Computed values

Compound & Space group & Case & Functional & Remark & Result & expt. \\
\hline
CaTl3(111) & Pm-3m & 22.0 Å slab & HISS & - & calculated band gap 0.0 eV & bulk CaTl3 (Pm-3m): band gap = 0 eV (a metal, no gap) \\
SnGe2SiSe8 & P-4 & As atom occupying a Se lattice site (AsSe) (next to 1 Ge and 1 Si), 1/16 substitution & WC & - & net spin moment of the cell 1 μB; largest spin moment on one atom 0.267 μB & - \\
Ti3InS6 & R-3 & neutral Ti vacancy (site 1 of 2), 40-atom cell & r²SCAN & doubtful & density of states within about 0.4 eV of the Fermi level 0.259 states/eV per atom & - \\
Sr2ScRuO6 & R-3 & - & HSEsol & not the ground state & calculated widest gap near the Fermi level 1.840 eV; calculated gap between filled and empty levels 1.840 eV; largest spin moment on one atom 1.845 μB & Sr2ScRuO6 (P21/c): ordered moment = 1.97 μB (for Ru, 3 K, neutron powder diffraction) \\
MgRh2Zn3(010) & P2_1/m & 6.0 Å slab & PBEsol & - & density of states within about 0.2 eV of the Fermi level 0.430 states/eV per atom & - \\
hafnon (HfSiO4) & - & Ba atom occupying a Hf lattice site (BaHf), 1/8 substitution & PBEsol & - & net spin moment of the cell 1.997 μB; largest spin moment on one atom 0.165 μB & - \\
KTcO3(001) & P2_1/m & 13.0 Å slab & PBEsol & - & mean distance to the nearest neighbour 1.985 Å; distance between the film's outermost nuclei 11.01 Å; shortest distance between two atoms 1.693 Å & - \\
CdZn4Se4Te & Cm & neutral Se vacancy (VSe) (site 1 of 4), calculated in a cell of 30 atoms & SCAN+rVV10 & - & net spin moment of the cell 0.000 μB; largest spin moment on one atom 0.000 μB & - \\
Ag2TlAsS4 & I222 & - & LDA & - & volume 22 Å³/atom & - \\
YScAgCu & - & (110) film, approx. thickness 10 Å, La instead of the outermost Y & HSE06 & - & work function 3.0 eV & - \\
TaNb2Si2 & P4/mbm & neutral Si vacancy (VSi), 30-atom host supercell, chemical potentials taken from the elemental phases & HSE06 & doubtful: it includes the strain energy of another functional's geometry & formation energy 2.2 eV & - \\
Fe2Co2Pd4AsP3 & Fmm2 & - & HSE06 & - & calculated band gap 0.0 eV & - \\
Ag2PbBr4 & C2/m & - & PBEsol & - & formation energy -0.7 eV/atom & - \\
CsO4Br(001) & I4_1/amd & 11.1 Å slab & PBEsol & - & electron affinity 3.9 eV & - \\
HgIrCl6 & C2 & sheet, 1-layer slab & vdW-DF-cx & - & spin polarisation near the Fermi level -59.99 %; largest spin moment on one atom 0.526 μB & - \\
NbVO5(010) & P2_1/m & 3.7 Å slab & HISS & - & calculated band gap 4.6 eV & - \\
Mg2Hf2Pt3 & Cm & - & r²SCAN & - & volume 18 Å³/atom & - \\
Zr3Ir2NiZn2Ga & Cm & neutral Ni on the Zn site (NiZn), 27-atom host supercell, chemical potentials taken from the elemental phases & MACE-MPA-0 (machine-learned potential) & - & formation energy 0.5 eV & - \\
SrTeO4 & C2/c & - & LDA & - & electron effective mass 0.41 m_e & - \\
CsCl-type CoSi & - & Au atom occupying a Co lattice site (AuCo), Au doping level: 6.25% & PBEsol & - & density of states within about 0.4 eV of the Fermi level 0.729 states/eV per atom; spin polarisation near the Fermi level -26.45 %; net spin moment of the cell 5.713 μB; largest spin moment on one atom 0.539 μB & - \\
Ba2Au7Bi & P-4m2 & Pb atom occupying a Bi lattice site (PbBi), 1/4 substitution & r2SCAN+rVV10 & - & substitution energy 0.0 eV & - \\
ScO2 & C2/m & (010) surface, 6.7 Å film & HSE06 & - & surface energy 1.4 J/m2 & - \\
Cu2HgSiS4 & I-42m & (100) surface, 13.5 Å film & PBEsol & - & surface energy 0.8 J/m2 & - \\
Mn4ZnGaC2(11-20) & P-6m2 & 5.7 Å slab & HSE06 & - & density of states within about 0.2 eV of the Fermi level 0.265 states/eV per atom; spin polarisation near the Fermi level -13.36 %; largest spin moment on one atom 3.304 μB & - \\